DFT results

crystal & symmetry & case & functional & remark & atomic volume [Å^3/atom] & observed \\
\hline
B20 RuGe & P213 & - & LDA & - & 13.8 & - \\
Cr3Si-type trimolybdenum silicide & - & - & PBE+D3 & - & 14.3 & volume 14.64 Å³/atom (diffraction) \\
orthorhombic Re$_3$B & #63 & - & revPBE & - & 12.6 & volume 12.21 Å³/atom (diffraction) \\
tetragonal cadmium phosphide & - & - & r2SCAN+D3 & - & 23.4 & Cd3P2 (Pn-3m): volume 22.25 Å³/atom (diffraction) \\
L21 Ni$_2$HfAl & - & - & r2SCAN & - & 13.7 & - \\
rock-salt YS & Fm-3m & - & r2SCAN0 & - & 20.9 & volume 20.65 Å³/atom (diffraction) \\
ZrGeO4 & I41/a & on the r2SCAN structure & AFQMC & in a supercell of 12 atoms, carried to the infinite crystal by the RPA & 10.4 & volume 10.41 Å³/atom (diffraction) \\
B2 TiRu & - & - & PBEsol & - & 14.1 & volume 14.47 Å³/atom (diffraction) \\
P2Se5 & P21/c & - & AM05 & - & 30.9 & volume 26.97 Å³/atom (295 K, diffraction) \\
nitinol austenite & - & - & AM05 & - & 13.1 & TiNi (P21/m): volume 13.64 Å³/atom (diffraction) \\
rhombohedral LaIr$_3$ & #166 & - & vdW-DF2 & - & 20.5 & - \\
orthorhombic lutetium monosilicide (LuSi) & #63 & - & r2SCAN & - & 19.8 & - \\
AuBe5-type ZrNi5 & F-43m & - & r2SCAN+D4 & - & 12.2 & - \\
CsCl-type LaAg & - & - & r2SCAN & - & 27.9 & volume 26.58 Å³/atom (diffraction) \\
mullite-type PbAlO(BO$_3$) & - & - & BLYP & - & 12.6 & volume 11.33 Å³/atom (diffraction) \\
fcc copper & - & - & rev-vdW-DF2 & - & 11.7 & volume 11.49 Å³/atom (180 K, diffraction) \\